Simulation summary

crystal  symmetry  system  measured  functional  remark  result
Ga0.938Fe0.062P  F-43m  random alloy  -  r2SCAN meta-GGA  -  ⟨dNN(Ga–P)⟩ 2.36 angstrom; ⟨dNN(Fe–P)⟩ 2.33 angstrom
DySe₂Tl  R-3m, no. 166  Pb replacing Tl  -  r2SCAN+rVV10 with HSE06 band edges  further charges may be stable  emission FWHM at room temperature for hole capture in charge state 0 0.42 eV
NiAs-type IrSn  P6₃/mmc, no. 194  -  volume 19.05 Å³/atom (diffraction)  r2SCAN meta-GGA  -  volume 19.4 Å³/atom
As₂SSc₃  P-3m1, no. 164  (0001) facet, a half layer of S termination above Sc  -  r2SCAN meta-GGA  -  shift of the outer S atoms toward the vacuum, relative to the slab midplane -0.13 angstrom
β-sodium aluminum dioxide  -  (010) facet, O termination above NaAl, from the bulk band edges  -  r2SCAN meta-GGA  -  E_vac − E_CBM 1.99 eV
BaTe₄Y₂  Pnma, no. 62  Zr replacing Y, Wyckoff site 4c, atomic coordinates 0.08, 0.25, 0.9  -  r2SCAN+rVV10 with HSE06 band edges  further charges may be stable  E_ZPL (hole capture, initial charge 0) 1.10 eV; E_rel (h⁺ capture at q = 0) 0.18 eV; ⟨ħω⟩ (h⁺ capture, initial q = 0) 18 meV; lower bound on the electron–phonon coupling strength (Huang–Rhys S) for hole capture at defect charge 0 9.8; classical barrier for nonradiative hole capture in charge state 0 1.20 eV; peak photon energy emitted if hole capture by the 0 charge state is radiative 0.92 eV
CuLaSTe  P2₁/c, no. 14  S-site vacancy, under the most favorable growth conditions for the defect  -  r2SCAN with HSE06 band edges  further charges may be stable  energy of formation for net charge +2 with the electron chemical potential at the VBM 1.40 eV; energy of formation for net charge +1 with the electron chemical potential at the VBM 1.96 eV; energy of formation for net charge 0 with the electron chemical potential at the VBM 2.64 eV
CoFeGe₄  Cmmm, no. 65  (111) facet, 2 Ge termination above FeCo  -  r2SCAN meta-GGA  -  μ_loc (topmost Co atoms) 0.14 Bohr magnetons; μ_loc (topmost Fe atoms) 1.56 Bohr magnetons
CuScS2  P3m1  Mg on Sc's site  -  r2SCAN with HSE06 band edges  -  transition level ε(0/−1) measured from the VBM 0.03 eV; transition level ε(0/−1) measured down from the CBM 1.86 eV
Nb₃S₆Ti  P6₃22, no. 182  (10-10) facet, a half layer of Nb₂S₄ termination above TiNb₂S₄  -  r2SCAN meta-GGA  -  surface energy 1.49 J m⁻²
Si₆Sr  Cmcm, no. 63  (110) facet, 2 Si termination above 2 Si and Sr  -  r2SCAN meta-GGA  -  workfunction 3.74 eV
Y7ScO12  C2/c  neutral Sc vacancy, Sc-rich  -  r2SCAN meta-GGA  -  energy of formation 14.23 eV